When CdSnZn2Te4 (space group I-4) (+1.5% uniaxial strain along [001]) is calculated with vdW-DF2, the mean atomic volume is 38.4 Å³/atom.
We ran DFT-r2SCAN on BaBi₂ZrO₆ (space group R-3) (under an applied pressure of 4.5 GPa) and found that its mean atomic volume is 16.5 Å³/atom.
We ran WC on ordered Mg₀.₅Hg₀.₅S (space group R3m) and found that its average electron effective mass is 0.11 m_0.
We ran DFT-HSE06 on In3BiPt (space group Cm) and found that its calculated bandgap energy is 0.00 eV.
When 3C-SiC (ε_biax = +1% in the (111) plane) is calculated with CAM-B3LYP, the mean atomic volume is 10.5 Å³/atom. In the lab, unstrained SiC (F-43m) shows a volume of 10.35 Å³/atom (diffraction).
We ran DFT-r2SCAN on MnP-type IrSi and found that its Voigt–Reuss–Hill shear modulus is 99.10 GPa, its Hill Young's modulus EH is 260.1 GPa, its isotropic Poisson ratio (VRH) is 0.312, its longitudinal acoustic velocity (polycrystalline average) is 5.310 km s⁻¹, its transverse wave speed cT in a polycrystalline solid is 2.773 km s⁻¹ and its elastic Debye temperature θD is 381.5 K.
We ran DFT-PBEsol on Zn₄AsPN₆ (space group Cm) and found that its average electron effective mass is 0.26 m_0.
When ZrMnCoGe (space group F-43m) is calculated with DFT-PBEsol (remark: doubtful: the gap is so narrow that the bands may be crossed or inverted), the calculated bandgap energy is 0.05 eV.
When HfTa₂Al₄ (space group I4/mmm) is calculated with SevenNet-0 (machine-learned potential), the E_form is -0.29 eV/atom.
When LiAg₃I₄ (space group I-42m) (ε_biax = +3% in the (001) plane) is calculated with DFT (LDA), the calculated min. direct gap is 1.591 eV.
We ran DFT-PBEsol on TiVW (space group P4/nmm) and found that its lowest zone-center optical phonon frequency (negative if imaginary) is 53.54 cm-1, its e-ph resistivity at room temperature (I ∥ ab) is 35.35 μΩ cm, its phonon resistivity ρph parallel to c at room temperature is 80.55 μΩ cm, its EPC constant λ is 1.267 and its mean free path le of conduction electrons at room temperature is 1.712 nm.
We ran DFT-r2SCAN on BaCuZn₂Ga (space group Imm2) and found that its mean atomic volume is 21.2 Å³/atom.